Computed values

## NiF2 (Cmmm, No. 65)
r²SCAN results
lattice constant a: 6.568 Å
cell length b: 6.569 Å
c lattice constant: 3.062 Å

## W2Se3Te, free-standing 2D crystal
HSE06 results
lattice constant a: 3.310 Å
cell length b: 6.049 Å
vertical distance between the top and bottom atoms: 3.721 Å

## Y2MgN (P63/mmc, No. 194), Cd(Mg), sublattice concentration 1/8
r²SCAN results
lattice constant a: 3.491 Å
c lattice constant: 16.69 Å
avg. dopant–NN distance (12 neighbors): 3.470 Å
volumetric strain based on volume per atom: -0.644 %

## m-VLaO4, Ru(V), sublattice concentration 1/4
HSE06 results
lattice constant a: 6.763 Å
cell length b: 7.319 Å
c lattice constant: 8.301 Å
avg. dopant–NN distance (4 neighbors): 1.817 Å
volumetric strain based on volume per atom: 1.112 %

## SrAuAs (P-6m2)
PBEsol results
lattice constant a: 4.443 Å
c lattice constant: 12.69 Å

## Mg2SiO4 (P-3m1), C substituting for O (site 1 of 2), 1 in 24
r²SCAN results
lattice constant a: 5.938 Å
c lattice constant: 4.857 Å
mean separation between the doped site and its nearest neighbour (NN): 1.771 Å
volumetric strain based on volume per atom: 1.628 %

## Au2Cs3I (P4/mmm, No. 123)
r²SCAN results
lattice constant a: 4.412 Å
c lattice constant: 13.14 Å

## Al6CuLa2Si4 (R-3m, No. 166), Sr(La), sublattice concentration 1/8
r²SCAN results
lattice constant a: 4.167 Å
c lattice constant: 52.85 Å
avg. dopant–NN distance (6 neighbors): 3.116 Å
volumetric strain based on volume per atom: 0.299 %

## ZnAu2Ca2, thin film exposing the (100) face, thickness: approx. 11 Å, indexing: ordered cell
PBEsol results
lattice constant a: 4.222 Å
cell length b: 7.315 Å
⟨dNN⟩: 2.775 Å
vertical distance between the top and bottom atoms: 10.04 Å

## orthorhombic MnNiGe (Pnma)
r²SCAN results
lattice constant a: 6.112 Å
cell length b: 3.662 Å
c lattice constant: 7.053 Å
observed: a = 6.041, b = 3.717, c = 7.078 Å (100 K, synchrotron powder XRD, on the paper's own axes)

## SnGeSe4, sheet
r²SCAN results
lattice constant a: 6.435 Å
cell length b: 7.464 Å
vertical distance between the top and bottom atoms: 3.105 Å

## SnPd5Se2, Ni(Pd) (10-fold site) in a sheet, sublattice concentration 1/20
r²SCAN results
lattice constant a: 4.012 Å
vertical distance between the top and bottom atoms: 6.911 Å
avg. dopant–NN distance (2 neighbors): 2.311 Å
per-atom area change ΔA/A0: -0.916 %

## Al2NiCoIr2Zr2 (P-4m2, No. 115)
r²SCAN results
lattice constant a: 4.399 Å
c lattice constant: 6.252 Å

## Zn5Zr4Ca (P4/mmm, No. 123)
r²SCAN results
lattice constant a: 3.383 Å
c lattice constant: 16.85 Å
density: 6.302 g/cm³
⟨dNN⟩: 2.887 Å
minimum nearest-neighbour distance: 2.822 Å

## HfSc3C2S2 (P3m1, No. 156)
r²SCAN results
lattice constant a: 3.428 Å
c lattice constant: 11.95 Å

## BiCuSr (P-6m2, No. 187), Te(Bi), sublattice concentration 1/8
r²SCAN results
lattice constant a: 4.563 Å
c lattice constant: 4.632 Å
avg. dopant–NN distance (3 neighbors): 2.632 Å
volumetric strain based on volume per atom: -0.814 %

## Fe7Co (I4/mmm)
r²SCAN results
lattice constant a: 4.027 Å
c lattice constant: 11.43 Å

## AlB5P4As2 (P3m1, No. 156)
r²SCAN results
lattice constant a: 3.342 Å
c lattice constant: 16.93 Å

## TaScO4 (Cmmm, No. 65)
PBEsol results
lattice constant a: 6.660 Å
cell length b: 6.852 Å
c lattice constant: 3.112 Å
density: 6.780 g/cm³
⟨dNN⟩: 1.997 Å
mean bond length at the Ta site for 6-fold coordination: 1.997 Å

## Ir8V (I4/mmm, No. 139)
r²SCAN results
lattice constant a: 8.127 Å
c lattice constant: 3.826 Å
density: 20.88 g/cm³
⟨dNN⟩: 2.663 Å
minimum nearest-neighbour distance: 2.639 Å

## ZnNa2PH (P21/m, No. 11)
HSE06 results
lattice constant a: 6.288 Å
cell length b: 4.023 Å
c lattice constant: 7.132 Å
density: 2.769 g/cm³
⟨dNN⟩: 2.201 Å
β (conventional cell): 107.7 degrees

## Ga3In3B2As8 (Pm, No. 6)
r²SCAN results
lattice constant a: 6.951 Å
cell length b: 3.954 Å
c lattice constant: 13.13 Å

## SnAg3 (I4/mmm, No. 139)
r²SCAN results
lattice constant a: 4.238 Å
c lattice constant: 8.404 Å
density: 9.731 g/cm³
⟨dNN⟩: 2.984 Å
minimum nearest-neighbour distance: 2.984 Å
observed: SnAg3 (Pmmn): density 9.83 g/cm³ (aged filings)

## Bi3CuLa5 (P63/mcm, No. 193), Ag(Cu), sublattice concentration 1/4
r²SCAN results
lattice constant a: 9.853 Å
c lattice constant: 6.758 Å
avg. dopant–NN distance (8 neighbors): 3.118 Å
volumetric strain based on volume per atom: 0.401 %

## zircon-type CrYO4
r²SCAN results
lattice constant a: 7.128 Å
c lattice constant: 6.260 Å
density: 4.279 g/cm³
⟨dNN⟩: 1.805 Å
minimum nearest-neighbour distance: 1.706 Å
observed: a = 7.089, c = 6.281 Å (zircon, 300 K, powder XRD)

## KIBr6 (C2/m), Ba substituting for K, 1 in 4
PBEsol results
lattice constant a: 8.389 Å
cell length b: 11.37 Å
c lattice constant: 6.483 Å
avg. dopant–NN distance (6 neighbors): 3.288 Å
volumetric strain based on volume per atom: -2.832 %

## Al5CoCr (P4/mmm, No. 123)
r²SCAN results
lattice constant a: 4.044 Å
c lattice constant: 6.321 Å

## GaAl3P2Sb2 (Amm2), In substituting for Ga, 1 in 4
r²SCAN results
lattice constant a: 4.123 Å
cell length b: 8.257 Å
c lattice constant: 11.71 Å
avg. dopant–NN distance (4 neighbors): 2.666 Å
volumetric strain based on volume per atom: 1.348 %

## W3P (I-42m, No. 121)
r²SCAN results
lattice constant a: 9.823 Å
c lattice constant: 4.822 Å
observed: a = 9.858, c = 4.8 Å (α-V3S type)

## Mg3Ga2GeO8 (Cm)
r²SCAN results
lattice constant a: 16.86 Å
cell length b: 3.172 Å
c lattice constant: 5.607 Å

## ZrHf3S6Se2 (P3m1, No. 156)
r2SCAN+D3(BJ) results
lattice constant a: 3.669 Å
c lattice constant: 23.82 Å

## CuNi2Co7 (P3m1, No. 156), Pd(Ni) (site 2 of 2), Pd doping level: 12.5%
r²SCAN results
lattice constant a: 2.482 Å
c lattice constant: 20.37 Å
avg. dopant–NN distance (12 neighbors): 2.519 Å
volumetric strain based on volume per atom: 1.260 %